formula & space group & case & functional & remark & result & measured \\
\hline
AuAgBa₄O₆ & Cmcm & 10 GPa & DFT-r2SCAN & - & mean electron effective mass 1.14 electron masses & - \\
ReSTe & P6₃mc & - & r²SCAN+D3(BJ) & - & elastic constant C33 58.67 GPa; elastic constant C44 16.73 GPa; Poisson's ratio (Hill average) 0.269 & - \\
InKBr₃ & R3 & - & TASK & - & hole mass (harmonic mean over directions) 1.228 m_e & - \\
Fe₂Sb₃ & R3̄c & - & HSE12 & - & density of states within about 0.2 eV of the Fermi level 0.333 states/eV per atom; spin polarisation near the Fermi level 0.52 %; largest spin moment on one atom 3.193 μB & - \\
NiSr₂SeO₆ & I4/m & with the lattice vectors of Sr₂NiTeO₆ & DFT-r2SCAN & - & largest spin moment on one atom 1.684 μB & - \\
IrZnF₆ & R3̄ & - & BEEF-vdW & - & net magnetic moment 0.12 μB per atom & - \\
SrC6 & Pm-3m & - & PET-OMat-S (machine-learned potential) & without LO-TO splitting & highest zone-center phonon frequency 1483 cm⁻¹ & SrC6 (P63/mmc): highest zone-centre phonon 1501 cm⁻¹ (polycrystal, Raman) \\
SnSi₂O₆ & C222 & (001) biaxial strain, ε = +2.4% & DFT-r2SCAN & - & theoretical band gap 3.97 eV & - \\
CuGe2P3 & Cc & - & PET-MAD-S 1.6 (machine-learned potential) & - & formation energy -0.13 eV per atom & - \\
ordered Nb₀.₃Ta₀.₇ & C2/m & - & PET-MAD-S 1.6 (machine-learned potential) & - & lowest optical phonon at the zone centre (negative if imaginary) 70.91 cm⁻¹ & - \\
Al₅In₂P₃As₄ & R3m & - & EV93 & - & mean electron effective mass 0.39 electron masses & - \\
Np (neptunium) & P4/nmm & +3.6% biaxial strain in (001), no Poisson relaxation & DFT-PBEsol & without LO-TO splitting & highest zone-center phonon frequency 125 cm⁻¹ & - \\